Crystal & Symmetry & Case & Functional & Remark & Calculated smallest direct gap [eV] & experiment \\
\hline
cubic Al$_4$CaMgO$_8$ & F-43m & - & PBE0@PBE & - & 7.226 & - \\
TiSi3O8 & P-4m2 & at 6 GPa & optB88-vdW & - & 4.363 & - \\
orthorhombic GeMgO$_2$ & Cmc2$_1$ & - & PBE0@PBE & - & 4.005 & - \\
tetragonal BaClF & P4/nmm & biaxially strained by +2.25% in the (001) plane & DFT-r2SCAN & - & 6.058 & - \\
monoclinic Cr$_3$O$_{12}$W & Pm & lattice parameters set to WMo$_3$O$_{12}$ values & r²SCAN+rVV10 & doubtful & 1.159 & - \\
Al2TaNbO8 & Cm & +3.6% biaxial strain in the (001) plane & HSE06@PBE & - & 5.796 & - \\
AlGa2N3 & Cmc21 & +1.2% uniaxial strain along [010] & DFT-PBE & - & 2.631 & AlGa2N3 (alloy, P63mc): band gap = 4.09 eV (film, photoluminescence peak) \\
HfSnSi2O8 & I-4m2 & on the lattice of HfGeSi2O8 & PBE0@PBE & - & 5.825 & - \\